Simulation summary

crystal & space group & system & functional & result & expt. \\
\hline
layered lithium niobite & - & +1.5% uniaxial strain parallel to [1-100] & PBEsol & mean atomic volume 9.5 Å^3/atom & unstrained LiNbO2 (P63/mmc): volume 9.66 Å³/atom (diffraction) \\
Ti3Cr3CN5 & P3m1, trigonal & - & HSE06 & net magnetization 0.72 Bohr magnetons per atom & - \\